{"compound": "WMoSb2Cl2", "space_group": "P-6m2", "method": "DFT-PBE", "computed band gap [eV]": 0.00}
{"compound": "CdZn3S2Se2", "space_group": "R3m", "system": "+2.4% isotropic strain within the (11-20) plane", "method": "hybrid DFT (HSE06)", "computed band gap [eV]": 2.07}
{"compound": "Mg2Pb3As3", "space_group": "P4mm", "method": "DFT-PBEsol", "computed band gap [eV]": 0.00}
{"compound": "vacancy-ordered double perovskite Cs2TeCl6", "space_group": "Fm-3m", "system": "at 1 GPa", "method": "r2SCANh", "computed band gap [eV]": 3.28, "measured": "Cs2TeCl6 (Fm-3m) at ambient pressure: optical gap = 3.15 eV (powder, 300 K, UV-vis absorption)"}
{"compound": "Se", "space_group": "Pbam", "system": "at 1 gigapascals", "method": "DFT (r2SCAN)", "computed band gap [eV]": 0.00, "measured": "Se (grey (trigonal), P3121) at ambient pressure: band gap = 1.8 eV"}
{"compound": "α-Si3N4", "space_group": "P31c", "method": "HSE06@PBE", "computed band gap [eV]": 6.10, "measured": "optical gap = 5.6 eV (powder, diffuse reflectance edge)"}
{"compound": "MnSe", "space_group": "Fm-3m", "method": "DFT-PBE", "remark": "not the ground state", "computed band gap [eV]": 0.00, "measured": "band gap = 2.5 eV (NaCl type)"}
{"compound": "InAl2N3", "space_group": "Cc", "system": "-0.75% isotropic strain within the (010) plane", "method": "DFT-PBEsol", "computed band gap [eV]": 2.06}
{"compound": "CsRb3Se6", "space_group": "Cm", "method": "LAK", "computed band gap [eV]": 1.21}
{"compound": "Ga6As3PSb2", "space_group": "P1", "system": "+3% isotropic strain within the (001) plane", "method": "HSE06@PBE", "remark": "doubtful: the step to a band edge, which was taken from another method's bands, may not hold here", "computed band gap [eV]": 0.00}
{"compound": "Ga8P5As3", "space_group": "Pm", "system": "+1.5% isotropic strain within the (100) plane", "method": "DFT-PBE", "computed band gap [eV]": 0.74}
{"compound": "TaW3Si8", "space_group": "I4/mmm", "method": "DFT-PBEsol", "computed band gap [eV]": 0.00}